DFT results

DFT (LDA) run on SrPbBr4 (C2/m) finished: calculated electronic band gap = 2.79 eV
DD-r2SCANH run on BiCdInBr6 (P312) finished: calculated electronic band gap = 4.17 eV
hybrid DFT (HSE06) run on CdZn5Se6 (R3m) finished: calculated electronic band gap = 1.96 eV [measured: CdZn5Se6 (alloy, F-43m): band gap 2.43 eV (295 K, free-exciton photoluminescence)]
DFT (PBEsol) run on Ag2BaSi2 (I4/mmm), -2% (110) biaxial strain finished: calculated electronic band gap = 0.00 eV
hybrid DFT (HSE06) run on Mo5Ti2Nb (I4/mmm) finished: calculated electronic band gap = 0.00 eV
hybrid DFT (HSE06) run on Al3NAs2 (I-4m2) finished: calculated electronic band gap = 0.99 eV
MS2 run on Al2Mo (P2/m) finished: calculated electronic band gap = 0.00 eV [measured: Al2Mo (phase not stated): band gap 0 eV (metallic, no gap)]
hybrid DFT (HSE06) run on MgAu2SiTe4 (I-4) finished: calculated electronic band gap = 0.93 eV
hybrid DFT (HSE06) run on Cd5ZnNi4Pd2 (I4/mmm), at 4.5 GPa finished: calculated electronic band gap = 0.00 eV
rSCAN run on chalcopyrite zinc tin arsenide, under biaxial strain of +1% in the (001) plane, other dimensions fixed finished: calculated electronic band gap = 0.15 eV [measured: unstrained ZnSnAs2 (I-42d): band gap 0.7 eV (polycrystal, thermal gap from Arrhenius slope of high-temperature conductivity)]
hybrid DFT (HSE06) run on PbIrScMg (F-43m) finished: calculated electronic band gap = 0.43 eV
BEEF-vdW run on KHS (potassium hydrosulfide) (P21/m) finished: calculated electronic band gap = 3.38 eV
DFT (LDA) run on InGeCrF6 (P3), constrained to the InSnCrF6 lattice finished: calculated electronic band gap = 1.55 eV
hybrid DFT (HSE06) run on PtS (platinum(II) sulfide) (P42/m), ε_[110] = -3%, uniaxial finished: calculated electronic band gap = 1.14 eV [measured: unstrained PtS (P42/mmc): optical gap 0.8 eV (300 K, direct)]
hybrid DFT (HSE06) run on SnSrF6 (P312), shear strain of +1.8% between the [11-20] and [1-100] directions finished: calculated electronic band gap = 8.04 eV
hybrid DFT (HSE06) run on powellite (calcium molybdate), +0.5% (110) biaxial strain finished: calculated electronic band gap = 5.06 eV [measured: unstrained CaMoO4 (I41/a): band gap 4.76 eV (single crystal, optical absorption edge)]
revPBE0 run on Al2InN3 (Imm2), under biaxial strain of +3.6% in the (001) plane, other dimensions fixed finished: calculated electronic band gap = 3.35 eV
rVV10 run on HfTiS2Se2 (C2/m) finished: calculated electronic band gap = 0.00 eV
hybrid DFT (HSE06) run on L12 AgCu3 (Pm-3m) finished: calculated electronic band gap = 0.00 eV
DFT (LDA) run on CuBC4N4 (copper(I) tetracyanoborate) (P-43m), under biaxial strain of +2.4% in the (111) plane, other dimensions fixed finished: calculated electronic band gap = 3.30 eV
hybrid DFT (HSE06) run on Bi2O2S (bismuth oxysulfide) (Pnnm) finished: calculated electronic band gap = 1.60 eV
WC run on AuK3SeS (R3c) finished: calculated electronic band gap = 2.26 eV
r2SCANh run on Zn5Hg3S8 (P3m1) finished: calculated electronic band gap = 1.31 eV
DFT (PBEsol) run on ZnCuZrSc (P4mm) finished: calculated electronic band gap = 0.00 eV